1. tetragonal Na3PS4 (P-421c): HSE06 calculated minimum direct band gap 3.32 eV [measured: band gap = 4.05 eV (powder, UV-vis diffuse reflectance)]
2. AlNiS7Sc3 (P63): HSE06 calculated minimum direct band gap 2.84 eV
3. beta-B4BaO7: HSE06 calculated minimum direct band gap 8.54 eV
4. alpha-B6O: HSE06 calculated minimum direct band gap 2.81 eV
5. O8V3Zn2 (P63mc): HSE06 calculated minimum direct band gap 2.41 eV, density 4.97 g/cc, energy above the lowest-energy combination of other phases 67 meV atom⁻¹
6. Ca2O8Se3 (P-1): HSE06 calculated minimum direct band gap 4.97 eV, calculated E_gap with SO coupling 4.92 eV
7. LiBeAs (P4/nmm): HSE06 calculated minimum direct band gap 1.92 eV, calculated E_gap with SO coupling 1.48 eV
8. Ca2F8Zr (I-42m): HSE06 calculated minimum direct band gap 8.90 eV
9. alpha-MnMoO4 (C2/m): HSE06 calculated minimum direct band gap 3.81 eV, density 4.12 g/cc, energy above the lowest-energy combination of other phases -101 meV atom⁻¹ [measured: density = 4.05 g/cm³]
10. T-type S3Yb2: HSE06 calculated minimum direct band gap 2.05 eV
11. MgP2Sr2 (Cmc21): HSE06 calculated minimum direct band gap 2.21 eV, calculated E_gap with SO coupling 1.96 eV
12. MgV2O2F6 (P1): r²SCAN+U calculated minimum direct band gap 1.24 eV
13. O4PbSn (Cmmm): HSE06 calculated minimum direct band gap 1.24 eV
14. n = 2 Ruddlesden–Popper O7Sr3Ti2: HSE06 calculated minimum direct band gap 3.74 eV
15. α-O4SiTh: HSE06 calculated minimum direct band gap 7.09 eV, density 6.69 g/cc, energy above the lowest-energy combination of other phases -16 meV atom⁻¹ [measured: density = 6.7 g/cm³ (tetragonal, 298 K)]
16. Mn5O8 (C2/m): HSE06 calculated minimum direct band gap 2.66 eV, density 4.94 g/cc, energy above the lowest-energy combination of other phases 19 meV atom⁻¹ [measured: density = 4.85 g/cm³ (monoclinic, 293 K)]
17. O7Sr3Zr2 (Cmc21): HSE06 calculated minimum direct band gap 5.37 eV
18. Magnéli phase O9V5: PBE0 calculated minimum direct band gap 2.35 eV, density 4.67 g/cc, energy above the lowest-energy combination of other phases 7 meV atom⁻¹ [measured: band gap = 0.2 eV]
19. CaLi2Se4Si (I-42m): HSE06 calculated minimum direct band gap 2.72 eV
20. Li2O3Si (Cmc21): HSE06 calculated minimum direct band gap 7.56 eV
21. cubic Cl6K2Te: HSE06 calculated minimum direct band gap 3.42 eV
22. Sr2YTaO6 (I4/m): HSE06 calculated minimum direct band gap 5.51 eV, calculated E_gap with SO coupling 5.39 eV [measured: Sr2YTaO6 (P21/c): optical gap = 4.7 eV (at room temperature, from the onset of optical absorption)]
23. SrIr2O6 (P-31m): HSE06 calculated minimum direct band gap 1.37 eV
24. F5MnRb2 (P4/mmm): r²SCAN+U calculated minimum direct band gap 2.28 eV, calculated E_gap with SO coupling 2.28 eV
25. NaSi (C2/c): HSE06 calculated minimum direct band gap 1.77 eV
26. Hg3MgS4 (P-43m): HSE06 calculated minimum direct band gap 1.37 eV, calculated E_gap with SO coupling 1.36 eV
27. cubic O3PbTi (Pm-3m): HSE06 calculated minimum direct band gap 2.74 eV
28. CaPd3O4 (Pm-3n): HSE06 calculated minimum direct band gap 0.34 eV [measured: band gap = 0.12 eV (NaPt3O4-type, optical spectroscopy)]
29. BiSbTe3 (R3m): HSE06 calculated minimum direct band gap 0.48 eV, calculated E_gap with SO coupling 0.06 eV
30. ISb (C2/m): HSE06 calculated minimum direct band gap 1.49 eV
31. half-Heusler BiPdY (F-43m): HSE06 calculated minimum direct band gap 0.33 eV [measured: band gap = 0.1 eV (4.6 K, scanning tunnelling spectroscopy)]
32. O6Sc2Sr3 (R-3c): HSE06 calculated minimum direct band gap 5.30 eV